Computed values

Task: estimate the HSE06 hybrid DFT result for ZrCoZn (#63) (+0.8% uniaxial strain along [001]).
Answer: mean atomic volume 15.2 Å3/atom

Q: What does DFT-LDA give for Sn5SSe2Te2 (#160)?
A: The mean atomic volume is 26.9 Å3/atom.

Q: What does MACE-MPA-0 (machine-learned potential) give for BaSr2Ga (P4/mmm)?
A: The mean atomic volume is 42.9 Å3/atom.

Task: estimate the rSCAN result for NaBrCl2 (P63/mmc).
Answer: mean atomic volume 29.6 Å3/atom

Q: What does HISS+SOC give for Hg3SeTe2 (#119) (-0.75% uniaxial strain along [100])?
A: The mean atomic volume is 32.2 Å3/atom.

Q: What does optB86b-vdW give for TiPS (#129)?
A: The mean atomic volume is 14.7 Å3/atom.

Task: estimate the r2SCAN meta-GGA result for Zr3NiO (#63) (+1% biaxial strain in the (001) plane).
Answer: mean atomic volume 16.2 Å3/atom

Q: What does DFT (PBEsol) give for RuPt (#123)?
A: The mean atomic volume is 14.1 Å3/atom.

Q: What does DFT (PBEsol) give for Lu3CuO6 (#2)?
A: The mean atomic volume is 12.0 Å3/atom.

Q: What does SOGGA give for KBO2 (#122)?
A: The mean atomic volume is 10.0 Å3/atom.
Experiment gives KBO2 (R-3c) a volume of 14.37 Å³/atom (diffraction).

Q: What does DFT-LDA give for Zr2TiCu (P4/mmm)?
A: The mean atomic volume is 17.5 Å3/atom.

Task: estimate the PET-OMat-S (machine-learned potential) result for CuNiGe3O8 (#8).
Answer: mean atomic volume 10.7 Å3/atom

Q: What does r2SCAN meta-GGA give for Sn3As2Se5S (P1)?
A: The mean atomic volume is 28.1 Å3/atom.

Q: What does mBEEF give for CoNi2Ga (#123)?
A: The mean atomic volume is 11.3 Å3/atom.

Task: estimate the DFT-LDA result for BaSr3H4P4 (Imm2).
Answer: mean atomic volume 21.4 Å3/atom

Task: estimate the PET-OMat-S (machine-learned potential) result for vacancy-ordered double perovskite Rb2TiCl6 (Fm-3m).
Answer: mean atomic volume 29.9 Å3/atom
Experimentally, Rb2TiCl6 (Fm-3m) has a volume of 27.13 Å³/atom (diffraction).

Q: What does HSE06 hybrid DFT give for Al4N3P (#8)?
A: The mean atomic volume is 12.5 Å3/atom.

Q: What does DFT-LDA give for Cd2OS (#156) (at 0.5 GPa)?
A: The mean atomic volume is 19.6 Å3/atom.

Task: estimate the TM result for La2OS2 (#72).
Answer: mean atomic volume 22.1 Å3/atom

Task: estimate the SCAN+rVV10 result for Y2Ir2In (#71).
Answer: mean atomic volume 21.0 Å3/atom

Q: What does r²SCAN-L give for NbCd3 (#221)?
A: The mean atomic volume is 19.8 Å3/atom.
Experimentally, it has a volume of 18.72 Å³/atom (diffraction).

Task: estimate the r2SCAN meta-GGA result for AgCdHgGaTe4 (#82).
Answer: mean atomic volume 33.0 Å3/atom

Task: estimate the PET-OMAD-S (machine-learned potential) result for Hf2V3Pt (#166) (-0.75% uniaxial strain along [0001]).
Answer: mean atomic volume 15.8 Å3/atom

Task: estimate the rev-vdW-DF2 result for TaSe2 (#166).
Answer: mean atomic volume 22.6 Å3/atom
As measured, TaSe2 (P63/mmc) has a volume of 21.58 Å³/atom (diffraction).